First-principles data

Q: What does PBEsol give for HfZr3GeO10 [No. 160]?
A: The mean electron effective mass is 3.32 m_e.

Task: estimate the HSE06 result for Pt3In [No. 139].
Answer: volume 16 Å³/atom
Measurements on Pt3In (Pm-3m) find a volume of 15.86 Å³/atom (diffraction).